First-principles data

As measured, WO2 (monoclinic, P21/c) has a density of 10.82 g/cm³ (X-ray density).
Task: estimate the r2SCAN meta-GGA result for WO<sub>2</sub> (space group Fm-3m, #225).
Answer: cell length a 4.903 Å, density ρ 12.16 g/cm³, average nearest-neighbor distance 2.123 Å, minimum first-shell distance around W 2.123 Å and longest W–X distance (X = first-shell neighbor) 2.123 Å

Task: estimate the r2SCAN meta-GGA result for CdCu<sub>2</sub>GeSTe<sub>3</sub> (space group Cm, #8).
Answer: cell length a 8.487 Å, b lattice parameter 8.518 Å, lattice constant c 7.126 Å, density ρ 5.757 g/cm³, average nearest-neighbor distance 2.440 Å and conventional-cell β 125.5 degrees

Task: estimate the r2SCAN meta-GGA result for Ga<sub>2</sub>In<sub>2</sub>BAs<sub>5</sub> (space group I-4m2, #119).
Answer: cell length a 3.968 Å, lattice constant c 29.11 Å, density ρ 5.466 g/cm³ and average nearest-neighbor distance 2.416 Å

Task: estimate the r2SCAN meta-GGA result for PtCuCaSi<sub>2</sub> (space group I-4m2, #119) ((001)-plane biaxial strain: +2.4%).
Answer: cell length a 4.212 Å, lattice constant c 9.684 Å, density ρ 6.860 g/cm³, average nearest-neighbor distance 2.573 Å, minimum first-shell distance around Si 2.392 Å and longest Si–X distance (X = first-shell neighbor) 2.436 Å

Task: estimate the r2SCAN meta-GGA result for TiSi<sub>2</sub>C<sub>3</sub> (space group P3m1, #156) (under an applied pressure of 15 GPa).
Answer: cell length a 3.077 Å, lattice constant c 7.704 Å, density ρ 3.681 g/cm³, average nearest-neighbor distance 1.871 Å, minimum first-shell distance around C 1.841 Å and longest C–X distance (X = first-shell neighbor) 2.032 Å

Task: estimate the r2SCAN meta-GGA result for Sc<sub>2</sub>SiTe (space group R-3m, #166) ((10-10)-plane biaxial strain: -1%).
Answer: cell length a 4.006 Å, lattice constant c 19.93 Å, density ρ 4.457 g/cm³, average nearest-neighbor distance 2.775 Å, minimum first-shell distance around Te 2.970 Å and longest Te–X distance (X = first-shell neighbor) 2.983 Å

Task: estimate the r2SCAN meta-GGA result for VNa<sub>2</sub>KO<sub>4</sub> (space group I-42m, #121) (under an applied pressure of 2.5 GPa).
Answer: cell length a 5.692 Å, lattice constant c 7.009 Å, density ρ 2.926 g/cm³ and average nearest-neighbor distance 1.979 Å

Q: What does r2SCAN meta-GGA give for Ba3Lu2O7 (space group I4/mmm) (at 6 GPa)?
A: The cell length a is 4.207 Å, the lattice constant c is 21.50 Å, the density ρ is 7.629 g/cm³, the average nearest-neighbor distance is 2.251 Å, the minimum first-shell distance around Ba is 2.516 Å and the longest Ba–X distance (X = first-shell neighbor) is 2.988 Å.

In experiments on PdMn (Pm-3m), a = 3.15 Å (diffraction).
Task: estimate the r2SCAN meta-GGA result for B2 PdMn (remark: not the ground state).
Answer: cell length a 3.111 Å, density ρ 8.901 g/cm³, average nearest-neighbor distance 2.694 Å, minimum first-shell distance around Mn 2.694 Å and longest Mn–X distance (X = first-shell neighbor) 2.694 Å

Q: What does r2SCAN meta-GGA give for ordered FrRb<sub>0.5</sub>K<sub>1.5</sub>H<sub>3</sub> (space group Cm, #8)?
A: The cell length a is 22.20 Å, the b lattice parameter is 4.230 Å, the lattice constant c is 7.335 Å, the density ρ is 3.345 g/cm³, the average nearest-neighbor distance is 2.936 Å and the conventional-cell β is 109.3 degrees.

Q: What does r2SCAN meta-GGA give for Ti2GeN (space group P63/mmc)?
A: The cell length a is 3.024 Å, the lattice constant c is 12.88 Å, the density ρ is 5.939 g/cm³ and the average nearest-neighbor distance is 2.245 Å.

Task: estimate the r2SCAN meta-GGA result for Al<sub>2</sub>LiSc<sub>3</sub> (space group P4/mmm, #123).
Answer: cell length a 3.335 Å, lattice constant c 10.77 Å, density ρ 2.714 g/cm³ and average nearest-neighbor distance 2.930 Å